[PBE] Ge3Si in P-4m2, -3% biaxial strain in the (001) plane: energy difference ΔE with respect to the unstrained lattice = 18.17 meV/atom, average in-plane normal stress (+ tensile, − compressive) = -4.408 GPa
[GFN1-xTB (tight binding)] α-titanium, (0001) plane strained biaxially by -0.8%: atomic volume = 18.1 Å³/atom; vs measured: unstrained Ti (P63/mmc): volume 17.64 Å³/atom (diffraction)